Q: What does PBE give for the scandium indium nitride Sc5In2N7 [C2/m] (remark: doubtful: it includes the strain energy of another functional's geometry)?
A: The ΔHf is -1.25 eV atom⁻¹.

Task: estimate the PBE result for the nickel germanide Ni2Ge [P63/mmc].
Answer: ΔHf -0.27 eV atom⁻¹
Experiment gives Ni2Ge (Pnma) a formation enthalpy of -26.3 kcal/mol (298 K).

Q: What does SevenNet-l3i5 (machine-learned potential) give for Bi1 Cl2 F2 Na1 [P4mm]?
A: The ΔHf is -1.91 eV atom⁻¹.

Task: estimate the PBEsol result for the tin tungsten oxide SnWO5 [Pm].
Answer: ΔHf -1.85 eV atom⁻¹

Q: What does LDA give for Al1 B7 N8 [Imm2] (remark: doubtful: it includes the strain energy of another functional's geometry)?
A: The ΔHf is -1.29 eV atom⁻¹.

Q: What does r2SCAN give for Zn3SSe2 [Immm]?
A: The ΔHf is -0.57 eV atom⁻¹.

Task: estimate the PBEsol result for Ta5As6 [P63/mcm].
Answer: ΔHf -0.24 eV atom⁻¹

Q: What does LDA give for Ba1 Cd2 P1 Sb1 [P3m1]?
A: The ΔHf is -0.55 eV atom⁻¹.

Q: What does SevenNet-0 (machine-learned potential) give for hexagonal FeTe (P63/mmc symmetry prior to optimization)?
A: The ΔHf is -0.02 eV atom⁻¹.

Q: What does rev-vdW-DF2 give for Cu7GeO8 [Cm]?
A: The ΔHf is -0.66 eV atom⁻¹.

Task: estimate the PBEsol result for La4MnFe3Si4 [P-4m2].
Answer: ΔHf -0.60 eV atom⁻¹

Task: estimate the PBE result for Bi1 P1 Se4 [Cm].
Answer: ΔHf 0.00 eV atom⁻¹

Q: What does PET-OMAD-S (machine-learned potential) give for the potassium copper bismuth iodide K2CuBiI6 [Fm-3m]?
A: The ΔHf is -0.86 eV atom⁻¹.

Q: What does PBE give for Lu3Ru2 [P63/m]?
A: The ΔHf is -0.29 eV atom⁻¹.

Q: What does PBEsol+D3(BJ) give for the tin cadmium oxide SnCdO2 [P4mm] (remark: doubtful: it includes the strain energy of another functional's geometry)?
A: The ΔHf is -1.03 eV atom⁻¹.

Task: estimate the PET-OMAD-S (machine-learned potential) result for Cd3 S1 Te5 Zn3 [Cm].
Answer: ΔHf -0.41 eV atom⁻¹

Q: What does SevenNet-l3i5 (machine-learned potential) give for BP [P63/mmc] (remark: doubtful: it includes the strain energy of another functional's geometry)?
A: The ΔHf is -0.06 eV atom⁻¹.
As measured, BP (F-43m) has a formation enthalpy of -115.5 kJ/mol (298 K, fluorine combustion calorimetry).

Q: What does LDA give for Mo3 S1 Te7 W1 [Pm] (remark: doubtful: it includes the strain energy of another functional's geometry)?
A: The ΔHf is -0.28 eV atom⁻¹.

Q: What does r2SCAN+rVV10 give for Y2Bi2NCl [P3m1]?
A: The ΔHf is -0.90 eV atom⁻¹.

Q: What does PBE+D3(BJ) give for Pt3Ni2Ge2Si3 [Cmmm]?
A: The ΔHf is -0.31 eV atom⁻¹.

Task: estimate the PET-OMat-S (machine-learned potential) result for the Zr-Ir-Co compound Zr4Ir7Co [C2/m].
Answer: ΔHf -0.67 eV atom⁻¹

Task: estimate the PET-OMat-S (machine-learned potential) result for the Sc-Ag-Sn compound Sc2Ag2Sn [P4/mbm].
Answer: ΔHf -0.36 eV atom⁻¹

Task: estimate the PBEsol result for the Ba-Lu-Hf compound BaLu2Hf [P-6m2].
Answer: ΔHf 0.24 eV atom⁻¹

Q: What does PET-OMat-S (machine-learned potential) give for the tantalum tungsten selenide TaWSe4 [P-3m1] (remark: doubtful: it includes the strain energy of another functional's geometry)?
A: The ΔHf is -0.65 eV atom⁻¹.

Q: What does revPBE give for Pb6 S5 Se1 [C2/m] (remark: doubtful: it includes the strain energy of another functional's geometry)?
A: The ΔHf is -0.51 eV atom⁻¹.

Task: estimate the PBEsol result for Cs2HfVBr6 [P-3m1].
Answer: ΔHf -1.41 eV atom⁻¹

Q: What does LDA give for Ge3 Si1 [P3m1]?
A: The ΔHf is 0.03 eV atom⁻¹.

Task: estimate the PBE+U result for MnCr2O5 [Cmcm].
Answer: ΔHf -2.10 eV atom⁻¹

Task: estimate the PET-MAD-S 1.6 (machine-learned potential) result for Cs1 I4 Sb1 [Cmmm].
Answer: ΔHf -0.94 eV atom⁻¹

Q: What does PBEsol give for BaCaVO4 [I4mm] (remark: doubtful: it includes the strain energy of another functional's geometry)?
A: The ΔHf is -2.76 eV atom⁻¹.

Task: estimate the SevenNet-0 (machine-learned potential) result for Mg2 Sb4 Si1 Sn1 [I-4].
Answer: ΔHf -0.10 eV atom⁻¹

Task: estimate the PET-MAD-S 1.6 (machine-learned potential) result for the sodium gold aluminum chloride Na2AuAlCl6 [P4/mmm].
Answer: ΔHf -1.38 eV atom⁻¹